Crystal, Symmetry, Method, V/N [Å^3/atom], measured
RbPu2Br6, P-31m, r2SCAN+rVV10, 39.2, -
ScMn2B2, I4/mmm, DFT (r2SCAN), 11.0, -
Tb5Tl3, I4/mcm, DFT (r2SCAN), 29.1, Tb5Tl3 (P63/mcm): volume = 28.78 Å³/atom (diffraction)
C12H9ClN4OS, P-1, r2SCAN+rVV10, 10.5, -
GdC6N9, Cmcm, DFT (r2SCAN), 14.2, -
C10H6Br6HgN2, C2/m, r2SCAN+rVV10, 16.0, -
K3Ba2F8, Cmmm, DFT (r2SCAN), 18.9, -
SrMgZrPt2, I-4m2, DFT (r2SCAN), 22.7, -
Pd13In3, Amm2, DFT (r2SCAN), 15.8, -
C12H20ClN5, P-1, r2SCAN+rVV10, 8.5, -
Li4HfS4, C2/m, DFT (r2SCAN), 19.1, -
Sc9GaAl2, P4/mmm, DFT (r2SCAN), 21.6, -
Cs4LaI7, C2/m, r2SCAN+rVV10, 53.4, -
LiPdRhF6, P-31c, DFT (r2SCAN), 11.8, -
Na3Ag2IrO6, C2/m, DFT (r2SCAN), 12.5, -
LiTlOsCl6, P-31c, r2SCAN+rVV10, 26.2, -